Simulation summary

compound & space group & system & expt. & functional & remark & result \\
\hline
Au1 Cs1 Se1 & Cmcm, orthorhombic & - & - & HSE06@PBE & - & computed E$_{g}$ (direct) 2.727 eV \\
β-tridymite silica & P6$_{3}$/mmc, hexagonal & biaxially strained by +1.6% in the (10$\bar{1}$0) plane, cell otherwise fixed & - & PET-MAD-S 1.6 (machine-learned potential) & - & strain energy per atom 8.735 meV/atom; mean in-plane stress (negative in compression) 5.024 GPa \\
R8 Si & R-3 & at 2.5 GPa & Si (Fd-3m) at ambient pressure: volume = 20.02 Å³/atom (300 K, diffraction) & Tersoff (force field) & doubtful: it relaxed to a cell whose proportions differ from the given one's by over 8% & volume per atom 17.7 Å3/atom \\
Al1 Mg1 Si1 & P4/nmm, tetragonal & - & - & PBEsol & - & B$_{0}$ 65 GPa \\
ordered Hf$_{0.5}$Zr$_{0.5}$O$_{2}$ & P$\bar{4}$m2, tetragonal & biaxially strained by +3% in the (100) plane & - & HSE06 & - & computed energy band gap 5.88 eV \\
tetragonal lead titanate & P4mm, tetragonal & biaxially strained by +0.8% in the (001) plane & unstrained PbTiO3 (P4mm): volume = 12.62 Å³/atom (298 K, diffraction) & revTPSS & - & volume per atom 12.5 Å3/atom \\
SnC3O8 & C2 & on the lattice of GeC3O8 & - & HSE06 & - & computed energy band gap 5.06 eV \\
B2 Si1 Ti5 & I4/mcm, tetragonal & keeping the V$_{5}$B$_{2}$Si lattice & - & LDA & - & N(E) within ~0.4 eV of E$_{F}$ 1.111 states/eV per atom \\
Cu1 Ge1 O2 & P4mm, tetragonal & external pressure of 1 GPa & - & rev-vdW-DF2 & - & volume per atom 13.6 Å3/atom \\
KLaRu2O6 & P4/mmm & - & - & PBEsol & doubtful & electron spin polarization in an energy window around E$_{F}$ 10.44 %; largest on-site spin moment 0.186 μB \\
B1 lead telluride & - & - & volume = 29.18 Å³/atom (diffraction) & PET-MAD-S 1.6 (machine-learned potential) & - & volume per atom 35.1 Å3/atom \\
ordered Sc$_{0.875}$In$_{0.125}$N & C2/m, monoclinic & biaxially strained by -1% in the (010) plane & - & PBEsol & - & harmonic mean of the directional hole effective masses 0.379 m_e \\